Computed values

trirutile ZnTa$_{2}$O$_{6}$, Na atom occupying a Ta lattice site, 1/8 substitution
functional: DFT-HSE06
theoretical widest gap near the Fermi level: 2.400 eV
theoretical gap between filled and empty levels: 0.190 eV
net spin moment of the cell: 4 μB
largest spin moment on one atom: 0.990 μB
experiment: undoped ZnTa2O6 (Pbcn): band gap = 4.36 eV

KMg$_{4}$Sb$_{3}$ in P4/mmm, #123, Ca atom occupying a Mg lattice site, 1/16 substitution
functional: DFT-HSE06
theoretical widest gap near the Fermi level: 1.282 eV
theoretical gap between filled and empty levels: 1.282 eV

Rb$_{2}$LiVS$_{4}$ in Fddd, #70, Sn atom occupying a vanadium lattice site, 1/4 substitution
functional: DFT-PBEsol
remark: doubtful: the moment doesn't fit the electron count, so bands are partly filled on this k-mesh
theoretical widest gap near the Fermi level: 1.495 eV
theoretical gap between filled and empty levels: 0.000 eV

ordered inverse spinel Zn$_{2}$TiO$_{4}$, Ga atom occupying a Zn lattice site (4-fold site), 1/8 substitution
functional: DFT-HSE06
theoretical widest gap near the Fermi level: 2.712 eV
theoretical gap between filled and empty levels: 1.317 eV
net spin moment of the cell: 1 μB
largest spin moment on one atom: 0.356 μB
experiment: undoped Zn2TiO4 (cubic inverse spinel, Fd-3m): optical gap = 3.44 eV (direct Tauc plot, phase assigned within multiphase powder, diffuse reflectance Tauc plot)

K4MnCl6 in Im-3m
functional: HISS
theoretical widest gap near the Fermi level: 5.368 eV
theoretical gap between filled and empty levels: 5.368 eV
largest spin moment on one atom: 4.653 μB

Mg$_{7}$ZnO$_{8}$ in Cm, #8, neutral O vacancy defect (site 7 of 8), 32 atoms per supercell
functional: DFT-HSE06
theoretical widest gap near the Fermi level: 2.141 eV
theoretical gap between filled and empty levels: 2.141 eV

zircon LuVO$_{4}$, P atom occupying an O lattice site, 12.5% P substitution
functional: DD-r²SCANH
theoretical widest gap near the Fermi level: 2.495 eV
theoretical gap between filled and empty levels: 2.495 eV
net spin moment of the cell: 1 μB
largest spin moment on one atom: 0.427 μB
experiment: undoped LuVO4 (I41/amd): band gap = 3.87 eV (luminescence excitation spectra)

B-Nb2O5 in C2/c
functional: GW (G0W0@r²SCAN)
theoretical widest gap near the Fermi level: 4.070 eV
theoretical gap between filled and empty levels: 4.070 eV
experiment: Nb2O5 (phase not stated): band gap = 3.4 eV (n-type)

Rb$_{2}$Ag$_{4}$S$_{3}$ in C2/m, #12, Se atom occupying a S lattice site (site 2 of 3), 1/12 substitution
functional: DFT-HSE06
theoretical widest gap near the Fermi level: 0.999 eV
theoretical gap between filled and empty levels: 0.999 eV

rhombohedral Bi$_{2}$Se$_{3}$
functional: DFT-HSE06
theoretical widest gap near the Fermi level: 0.803 eV
theoretical gap between filled and empty levels: 0.803 eV
experiment: band gap = 0.27 eV (tetradymite, 298 K)

SrGd2Al2O7 in I4/mmm, neutral Sr vacancy, 48-atom cell
functional: DFT-HSE06
remark: doubtful: the k-points may have missed a band edge, or a crossing of bands
theoretical widest gap near the Fermi level: 5.049 eV

Zn$_{4}$B$_{6}$O$_{13}$ in I-43m, #217, Se atom occupying an O lattice site (4-fold site), 3.85% Se substitution
functional: DFT-HSE06
theoretical widest gap near the Fermi level: 5.042 eV
theoretical gap between filled and empty levels: 5.042 eV
experiment: undoped Zn4B6O13 (I-43m): band gap = 5.71 eV (UV cutoff edge in transmission)

MgTiTa2O8 in C2, Al substituting for Ti, 1 in 4
functional: DD-RSH-CAM
theoretical widest gap near the Fermi level: 4.148 eV
theoretical gap between filled and empty levels: 0.274 eV
net spin moment of the cell: 1 μB
largest spin moment on one atom: 0.347 μB

Ba$_{2}$CaPd$_{3}$O$_{6}$ in Fmmm, #69, Cu atom occupying a Pd lattice site (site 2 of 2), 1/6 substitution
functional: DFT-HSE06
theoretical widest gap near the Fermi level: 3.062 eV
theoretical gap between filled and empty levels: 3.062 eV
net spin moment of the cell: 1 μB
largest spin moment on one atom: 0.672 μB

IrGeSe in P-1, Te substituting for Se, 1 in 12
functional: DFT-HSE06
theoretical widest gap near the Fermi level: 1.420 eV
theoretical gap between filled and empty levels: 1.420 eV

SiGe in Imm2, Sn substituting for Ge (next to 4 Si), 1 in 16
functional: HSE06@PBE
theoretical widest gap near the Fermi level: 0.922 eV
theoretical gap between filled and empty levels: 0.922 eV
experiment: Si0.5Ge0.5 (alloy, amorphous): optical gap = 1.45 eV (film, hydrogenated a-Si,Ge:H, about 50 at.% Ge, glow discharge, Tauc plot)

ScCd3InO6 in R3m, Na substituting for Cd (site 2 of 3), 1 in 12
functional: DFT-r2SCAN
remark: doubtful: the moment doesn't fit the electron count, so bands are partly filled on this k-mesh
theoretical widest gap near the Fermi level: 1.029 eV
theoretical gap between filled and empty levels: 0.000 eV

K$_{2}$TiWN$_{4}$ in I-4, #82, neutral K vacancy defect (site 1 of 2), 40 atoms per supercell
functional: DFT-HSE06
theoretical widest gap near the Fermi level: 2.840 eV
theoretical gap between filled and empty levels: 0.000 eV

α-TeO$_{2}$ in P4$_{1}$2$_{1}$2, #92
functional: DD-r²SCANH
theoretical widest gap near the Fermi level: 4.798 eV
theoretical gap between filled and empty levels: 4.798 eV
experiment: optical gap = 3.75 eV (α)

In4Al4P7As in Pm
functional: DFT-HSE06
theoretical widest gap near the Fermi level: 1.906 eV
theoretical gap between filled and empty levels: 1.906 eV

NiCO$_{5}$ in P1, #1, neutral O self-interstitial, 35 atoms per supercell
functional: DFT-r2SCAN
remark: doubtful: a missing or small moment may come from starting with too little spin, or none
theoretical widest gap near the Fermi level: 0.833 eV
theoretical gap between filled and empty levels: 0.833 eV

Cd$_{2}$Hg$_{3}$Te$_{5}$ in Cm, #8
functional: r²SCANh
theoretical widest gap near the Fermi level: 0.517 eV
theoretical gap between filled and empty levels: 0.517 eV

Ge$_{4}$SSe$_{3}$, Sb atom occupying a Ge lattice site (site 1 of 3) in a sheet, 1/16 substitution
functional: DFT-HSE06
remark: doubtful: the k-mesh, or the interpolation on it, may be too coarse
theoretical widest gap near the Fermi level: 0.668 eV
net spin moment of the cell: 1 μB
largest spin moment on one atom: 0.347 μB

In$_{2}$Ga$_{2}$P$_{3}$As in Amm2, #38, Si atom occupying an In lattice site, 1/8 substitution
functional: r²SCAN+rVV10
theoretical widest gap near the Fermi level: 1.016 eV
theoretical gap between filled and empty levels: 0.000 eV